Simulation summary

compound	symmetry	case	theory	volume [Å³/atom]	measured
scheelite-type ZrGeO4	-	+0.8% biaxial strain in the (100) plane	HSE06 hybrid DFT	10.5	unstrained ZrGeO4 (I41/a): volume = 10.41 Å³/atom (diffraction)
S1 Se1 Sn1 Sr1	Pmm2	-	r2SCAN meta-GGA	28.5	-
AlGa3O4	C2	-	SevenNet-0 (machine-learned potential)	14.0	-
Ni1 O3 Zr1	R-3	-	r2SCAN+rVV10	11.2	-
RbCa2O6I	R-3	-	r2SCAN+D4	15.6	-
ordered Mg0.5Zn0.5Se	P3m1	-	PET-OMAD-S (machine-learned potential)	24.2	-
Br1 Cd1 I5 K1 Sb1	P1	-	r2SCAN meta-GGA	42.9	-
Au1 Ba2 Co1 N1	P4/mmm	at 1.5 GPa	r2SCAN+rVV10	22.5	-
RbNaMgO2	C2/c	-	r2SCAN meta-GGA	15.8	-
Mg2Ga3AlO8	R3m	-2.25% biaxial strain in the (0001) plane	r2SCAN meta-GGA	9.7	-
δ-TiCu	-	-	DFT (PBEsol)	13.7	volume = 14.08 Å³/atom (diffraction)
ordered CoPSe0.25S0.75	R3	-1.2% biaxial strain in the (10-10) plane	DFT (PBEsol)	12.8	-
In2 O3	P63/mmc	at 4 GPa	HSE06 hybrid DFT	13.0	In2 O3 (R-3c) at ambient pressure: volume = 12.61 Å³/atom (diffraction)
Cu2 Ir1 Ti1	P4/nmm	-	MACE-MPA-0 (machine-learned potential)	13.8	-
Ag1 Ga1 S3 Zn1	Cm	-	rev-vdW-DF2	21.0	-
MgCdZn2Se4	Amm2	-	DFT-LDA	24.4	-